First-principles data

r2SCAN0 run on ZnAl2GeN4 [I-42m], Ag dopant on a Zn site, substituted fraction x = 1/5 finished: calculated maximum bandgap in the neighbourhood of the Fermi energy = 2.769 eV, total spin magnetic moment of the cell = 1 μ_B, largest local spin magnetic moment μ_spin = 0.306 μ_B
HISS run on ordered In0.375Ga0.625Sb [P3m1] finished: calculated maximum bandgap in the neighbourhood of the Fermi energy = 0.383 eV, calculated energy gap between occupied and unoccupied states = 0.383 eV
r²SCAN run on ZnAs2 [P21/c], Al dopant on a Zn site (site 1 of 2), substituted fraction x = 1/16 finished: calculated maximum bandgap in the neighbourhood of the Fermi energy = 0.537 eV, calculated energy gap between occupied and unoccupied states = 0.000 eV; vs experiment: undoped ZnAs2 (monoclinic, P21/c): band gap 1.05 eV (exciton optical spectroscopy)
HSE run on GeSeTe [C2], neutral Te-on-Se antisite, 36 atoms/cell finished: calculated maximum bandgap in the neighbourhood of the Fermi energy = 0.836 eV, calculated energy gap between occupied and unoccupied states = 0.836 eV
optB88-vdW run on ordered Sn0.125Ge0.25Si0.625 [I-42m], Al dopant on a Si site (next to 4 Si), substituted fraction x = 1/25 finished: calculated maximum bandgap in the neighbourhood of the Fermi energy = 0.500 eV, calculated energy gap between occupied and unoccupied states = 0.000 eV
r²SCAN run on Ba2SrS3 [P-3m1], Y dopant on a Ba site, substituted fraction x = 1/18 finished: calculated maximum bandgap in the neighbourhood of the Fermi energy = 2.581 eV, calculated energy gap between occupied and unoccupied states = 0.000 eV
HSE run on AgTlSn2Cl6 [P1] finished: calculated maximum bandgap in the neighbourhood of the Fermi energy = 3.371 eV, calculated energy gap between occupied and unoccupied states = 3.371 eV
GW (G0W0 from r2SCAN) run on Cu2CdSiS2Se2 [C2] finished: calculated maximum bandgap in the neighbourhood of the Fermi energy = 1.469 eV, calculated energy gap between occupied and unoccupied states = 1.469 eV
HSE run on K7NbAs4 [Pmn21] finished: calculated maximum bandgap in the neighbourhood of the Fermi energy = 1.775 eV, calculated energy gap between occupied and unoccupied states = 1.775 eV; vs experiment: band gap 1.8 eV
r²SCAN run on Cs2PbTe2 [C2/c], In dopant on a Pb site, substituted fraction x = 1/6 finished: calculated maximum bandgap in the neighbourhood of the Fermi energy = 0.789 eV, calculated energy gap between occupied and unoccupied states = 0.331 eV
HSE run on alpha-V2O5, Mn dopant on a vanadium site, 12.5% Mn doping (remark: doubtful: it relaxed to a cell whose proportions differ from the given one's by over 8%) finished: calculated maximum bandgap in the neighbourhood of the Fermi energy = 2.913 eV, calculated energy gap between occupied and unoccupied states = 2.913 eV, total spin magnetic moment of the cell = 2 μ_B, largest local spin magnetic moment μ_spin = 2.093 μ_B; vs experiment: undoped V2O5 (Pmmn): band gap 2.34 eV
HSE06+D3(BJ) run on BiTeO3I [P21/c], Sb dopant on a Bi site, substituted fraction x = 1/4 finished: calculated maximum bandgap in the neighbourhood of the Fermi energy = 3.114 eV, calculated energy gap between occupied and unoccupied states = 3.114 eV
LDA run on ordered Ge0.6Si0.4 [C2/c] finished: calculated maximum bandgap in the neighbourhood of the Fermi energy = 0.364 eV, calculated energy gap between occupied and unoccupied states = 0.364 eV; vs experiment: Ge0.6Si0.4 (alloy, amorphous): optical gap 1.53 eV (film, hydrogenated (about 10 at.% H), E04 gap (absorption 10^4 cm-1), photothermal deflection spectroscopy)
HSE06+D3(BJ) run on AuAsS4 [P-1], neutral Au-on-S antisite (site 3 of 4), 36-atom cell (remark: doubtful) finished: calculated maximum bandgap in the neighbourhood of the Fermi energy = 0.843 eV
HSE run on SrTa2O6 [Pnma], Br dopant on an O site (site 2 of 4), substituted fraction x = 1/24 (remark: doubtful: the k-mesh, or the interpolation on it, may be too coarse) finished: calculated maximum bandgap in the neighbourhood of the Fermi energy = 3.706 eV, calculated energy gap between occupied and unoccupied states = 0.296 eV; vs experiment: undoped SrTa2O6 (orthorhombic, Pnma): band gap 4.4 eV
HSE06+D3(BJ) run on SbSI [C2/m] finished: calculated maximum bandgap in the neighbourhood of the Fermi energy = 1.972 eV, calculated energy gap between occupied and unoccupied states = 1.972 eV; vs experiment: SbSI (Pnma): band gap 1.88 eV
DD-RSH-CAM run on Pb3O4 [P42/mbc], Ag dopant on a Pb site (3-fold site), substituted fraction x = 1/12 finished: calculated maximum bandgap in the neighbourhood of the Fermi energy = 2.371 eV, calculated energy gap between occupied and unoccupied states = 2.371 eV, total spin magnetic moment of the cell = 1 μ_B, largest local spin magnetic moment μ_spin = 0.526 μ_B; vs experiment: undoped Pb3O4 (red lead, P42/mbc): band gap 2.14 eV
HSE run on Hf3SnO8 [P2], Ta dopant on a Hf site (site 1 of 3), substituted fraction x = 1/6 finished: calculated maximum bandgap in the neighbourhood of the Fermi energy = 4.479 eV, calculated energy gap between occupied and unoccupied states = 0.000 eV
HSE run on MgAl2Se4 [I-42m] finished: calculated maximum bandgap in the neighbourhood of the Fermi energy = 3.062 eV, calculated energy gap between occupied and unoccupied states = 3.062 eV
r2SCANh run on LaAsO4 [I41/a] finished: calculated maximum bandgap in the neighbourhood of the Fermi energy = 5.984 eV, calculated energy gap between occupied and unoccupied states = 5.984 eV
HSE run on IrTe6Br3 [R-3c], Pd dopant on an Ir site, substituted fraction x = 1/4 finished: calculated maximum bandgap in the neighbourhood of the Fermi energy = 1.267 eV, calculated energy gap between occupied and unoccupied states = 0.000 eV
HSE run on PtN2 [Pa-3], vanadium dopant on a Pt site, substituted fraction x = 1/8 finished: calculated maximum bandgap in the neighbourhood of the Fermi energy = 0.670 eV, calculated energy gap between occupied and unoccupied states = 0.000 eV, largest local spin magnetic moment μ_spin = 1.384 μ_B
HSE06+D3(BJ) run on HfSn3S2Se6 [P2/m] finished: calculated maximum bandgap in the neighbourhood of the Fermi energy = 0.310 eV, calculated energy gap between occupied and unoccupied states = 0.310 eV
GGA-PBEsol run on FrRbMnF5 [Pmmm], Co dopant on a Mn site, substituted fraction x = 1/4 (remark: doubtful) finished: calculated maximum bandgap in the neighbourhood of the Fermi energy = 0.695 eV
B1WC run on alpha-Ga2O3 [R-3c], Ta substituting for Ga, 1 in 16 (remark: doubtful: the moment doesn't fit the electron count, so bands are partly filled on this k-mesh) finished: calculated maximum bandgap in the neighbourhood of the Fermi energy = 3.861 eV, calculated energy gap between occupied and unoccupied states = 0.000 eV, total spin magnetic moment of the cell = 1.75 μ_B, largest local spin magnetic moment μ_spin = 1.184 μ_B; vs experiment: undoped Ga2O3 (α, corundum, R-3c): band gap 5.1 eV
r2SCAN+rVV10 run on Ga5AlP4As2 [Pm], Pb dopant on a Ga site (site 3 of 5), 5% Pb doping finished: calculated maximum bandgap in the neighbourhood of the Fermi energy = 1.131 eV, calculated energy gap between occupied and unoccupied states = 0.000 eV
LDA run on ScGa2AlN4 [Amm2] finished: calculated maximum bandgap in the neighbourhood of the Fermi energy = 2.349 eV, calculated energy gap between occupied and unoccupied states = 2.349 eV
evGW@r2SCAN run on K3NbSeTe3 [R3m], neutral Te vacancy, 32-atom cell (remark: doubtful) finished: calculated maximum bandgap in the neighbourhood of the Fermi energy = 1.364 eV, calculated energy gap between occupied and unoccupied states = 1.364 eV
HSE run on InGa3PAs3 [R3m], neutral As-on-P antisite, 32 atoms/cell finished: calculated maximum bandgap in the neighbourhood of the Fermi energy = 0.894 eV, calculated energy gap between occupied and unoccupied states = 0.894 eV
DD-r2SCANH run on Tl6SI4 [P4/mnc] finished: calculated maximum bandgap in the neighbourhood of the Fermi energy = 2.698 eV, calculated energy gap between occupied and unoccupied states = 2.698 eV; vs experiment: band gap 2.04 eV (direct)
DD-PBE0 run on In3Ga2Al3P8 [Pm], neutral P-site vacancy (site 4 of 8), 32 atoms/cell (remark: doubtful) finished: calculated maximum bandgap in the neighbourhood of the Fermi energy = 0.690 eV, total spin magnetic moment of the cell = 0.000 μ_B, largest local spin magnetic moment μ_spin = 0.000 μ_B
M06-SX run on KB3S5 [P1], Ga dopant on a B site (site 2 of 3), substituted fraction x = 1/12 finished: calculated maximum bandgap in the neighbourhood of the Fermi energy = 3.921 eV, calculated energy gap between occupied and unoccupied states = 3.921 eV